DFT-r2SCAN predicts that AuMnNa4O5 (space group Cmcm, no. 63) has a largest spin moment on one atom of 3.570 μB. DFT (LDA) predicts that KCrSe2 (space group R-3m) has a largest spin moment on one atom of 2.916 μB. DFT-r2SCAN gives V3HgLi2O8 (space group P-1, no. 2) a largest spin moment on one atom of 1.870 μB. DFT-PBEsol gives BaMnO3 (space group P63cm) (+1% uniaxial strain along [0001]) a largest spin moment on one atom of 2.713 μB, an energy relative to the unstrained cell of 0.741 meV/atom and a uniaxial stress, positive in tension of 2.065 GPa. Experiment gives BaMnO3 (P63cm) an ordered moment of 1.31 μB (for Mn, at 1.7 K, by neutron diffraction, on a powder). DFT-PBE gives a sheet of MnBr2 (remark: not the ground state) a largest spin moment on one atom of 4.415 μB. AM05 predicts that CrNbO4 (chromium niobate) (space group Pmn21, no. 31) has a largest spin moment on one atom of 2.617 μB. r2SCAN+rVV10 predicts that Al4FeHgO8 (space group F-43m, no. 216) has a largest spin moment on one atom of 3.605 μB. DFT-HSE06 gives CrSBr (space group Pmmn) (spins ferromagnetic) a largest spin moment on one atom of 3.047 μB. As measured, CrSBr (orthorhombic FeOCl-type, Pmmn) has an ordered moment of 3.09 μB (for Cr, 1.8 K, neutron powder diffraction). DFT-PBE gives Mn3CdSe4 (space group P3m1, no. 156) ((0001) plane strained biaxially by +1.6%) a largest spin moment on one atom of 4.294 μB, an energy relative to the unstrained cell of 3.115 meV/atom and a mean in-plane stress, positive in tension of 1.184 GPa. DFT-r2SCAN predicts that MnSrLiF6 (space group Cc, no. 9) has a largest spin moment on one atom of 3.740 μB. rev-vdW-DF2 predicts that BiFeO3 (BFO) (space group P4mm, no. 99) ((001) plane strained biaxially by +3%) has a largest spin moment on one atom of 3.677 μB, an energy relative to the unstrained cell of 13.10 meV/atom and a mean in-plane stress, positive in tension of 5.129 GPa. In the lab, unstrained BiFeO3 (rhombohedrally distorted perovskite, R3c) shows an ordered moment of 4.11 μB (single crystal, for Fe). DFT-PBEsol gives FeTaO4 (iron(III) tantalate) (space group F222, no. 22) a largest spin moment on one atom of 3.736 μB. Experimentally, FeTaO4 (P42/mnm) has an ordered moment of 2.96 μB (for Fe, 77 K). DFT-r2SCAN predicts that FeBaNaO3 (space group Cmce, no. 64) has a largest spin moment on one atom of 3.850 μB. DFT (LDA) gives MnS (manganese monosulfide) (space group R-3m, no. 166) ((0001) plane strained biaxially by +2.4%) a largest spin moment on one atom of 3.978 μB and a hole mass (harmonic mean over directions) of 0.260 m_e. As measured, unstrained MnS (α, Fm-3m) has an ordered moment of 5 μB (for Mn, 4.2 K). DFT-PBE gives BaNi3Tl6 (space group Cmcm) a largest spin moment on one atom of 0.000 μB. DFT-r2SCAN gives Fe2BiLaO6 (space group R3, no. 146) ((0001) plane strained biaxially by +1.6%) a largest spin moment on one atom of 3.940 μB, an energy relative to the unstrained cell of 6.660 meV/atom and a mean in-plane stress, positive in tension of 5.284 GPa.